First-principles data

crystal, symmetry, system, theory, result, measured
rock-salt scandium monoarsenide, -, -, GGA-PBEsol, unit-cell edge length a 5.413 Å; calculated density 5.021 g/cm3; ⟨dNN⟩ 2.706 Å; average distance from As to its 6 nearest neighbors 2.706 Å, a = 5.487 Å (NaCl type)
ordered Ge0.5Si0.5C, P-4m2, -, GGA-PBEsol, unit-cell edge length a 3.165 Å; unit-cell parameter c 4.466 Å; calculated density 4.629 g/cm3; ⟨dNN⟩ 1.919 Å, -
dolomite CaMgC2O6, -, -, GGA-PBEsol, unit-cell edge length a 4.818 Å; unit-cell parameter c 15.85 Å; calculated density 2.882 g/cm3; ⟨dNN⟩ 1.480 Å, "a = 4.84, c = 15.96 Å (dolomite), density 2.9 g/cm³ (dolomite, 298 K, approximate)"
ZrPtGe, F-43m, at 6 GPa, GGA-PBEsol, unit-cell edge length a 6.057 Å; calculated density 10.73 g/cm3; ⟨dNN⟩ 2.623 Å; shortest center-to-vertex distance in the Zr coordination polyhedron 2.623 Å; distance from Zr to its farthest first-shell neighbor 2.623 Å; volumetric change -3.414 %, -
gallium(III) nitride, -, -2.25% biaxial strain in the (0001) plane, GGA-PBEsol, unit-cell edge length a 3.111 Å; unit-cell parameter c 5.245 Å; calculated density 6.324 g/cm3; ⟨dNN⟩ 1.920 Å; shortest center-to-vertex distance in the N coordination polyhedron 1.920 Å; distance from N to its farthest first-shell neighbor 1.943 Å, "GaN (wurtzite, P63mc): a = 3.189, c = 5.186 Å (single crystal, 5e+19 carriers per cm³, 298 K, high-pressure grown platelets); unstrained GaN (P63mc): density 6.1 g/cm³ (298 K)"
CaZn2Sb2, P-3m1, -, GGA-PBEsol, unit-cell edge length a 4.418 Å; unit-cell parameter c 7.342 Å; calculated density 5.545 g/cm3; ⟨dNN⟩ 2.775 Å, "a = 4.434, c = 7.449 Å (trigonal CaAl2Si2 type, 173 K, single crystal x-ray diffraction)"
hexagonal magnesium diboride, -, at 20 GPa, GGA-PBEsol, unit-cell edge length a 2.974 Å; unit-cell parameter c 3.322 Å; calculated density 2.996 g/cm3; ⟨dNN⟩ 1.941 Å; shortest center-to-vertex distance in the Mg coordination polyhedron 2.389 Å; distance from Mg to its farthest first-shell neighbor 2.389 Å, "MgB2 (AlB2 type, P6/mmm) at ambient pressure: a = 3.09, c = 3.53 Å; MgB2 (P6/mmm) at ambient pressure: density 2.6 g/cm³"
HfPtSi, F-43m, +1.5% biaxial strain in the (111) plane, GGA-PBEsol, unit-cell edge length a 6.087 Å; calculated density 11.84 g/cm3; ⟨dNN⟩ 2.598 Å; shortest center-to-vertex distance in the Si coordination polyhedron 2.588 Å; distance from Si to its farthest first-shell neighbor 2.651 Å; lattice strain perpendicular to the (111) planes -1.180 %, -